According to WC, In2O (space group Pn-3m, cubic) (remark: without LO-TO splitting) has a top optical phonon of 316 cm⁻¹. According to PBE, V2MnCoAs2 (space group R3m, rhombohedral) (-1.5% biaxial strain in the (11-20) plane) (remark: without LO-TO splitting) has a top optical phonon of 342 cm⁻¹. At the PBE level, wurtzite AlN (space group P63mc, hexagonal) (remark: without LO-TO splitting) shows a top optical phonon of 711 cm⁻¹. In experiments on AlN (F-43m), the highest zone-centre phonon is 646 cm⁻¹ (film, infrared spectroscopic ellipsometry). According to MACE-MPA-0 (machine-learned potential), ZrO2 (space group P42/nmc) (+1.2% uniaxial strain along [001]) (remark: without LO-TO splitting) has a top optical phonon of 599 cm⁻¹. In the lab, unstrained ZrO2 (tetragonal, P42/nmc) shows a highest zone-centre phonon of 648 cm⁻¹ (powder, Raman spectroscopy). According to Stillinger-Weber (force field), zinc-blende ZnS (space group F-43m) (remark: without LO-TO splitting) has a top optical phonon of 473 cm⁻¹. In the lab, it shows a highest zone-centre phonon of 277 cm⁻¹ (Raman scattering at room temperature). At the PBEsol level, Mg4SnSiO8 (space group P3m1) (+1.5% uniaxial strain along [0001]) (remark: without LO-TO splitting) shows a top optical phonon of 875 cm⁻¹. According to RPBE+D4, Mg2ZnO3 (space group P-3m1) (-3.6% uniaxial strain along [0001]) (remark: without LO-TO splitting) has a top optical phonon of 621 cm⁻¹. According to PBEsol, CaCl2 (space group Fm-3m, cubic) (+1.12% shear strain between [110] and [001]) (remark: without LO-TO splitting) has a top optical phonon of 195 cm⁻¹.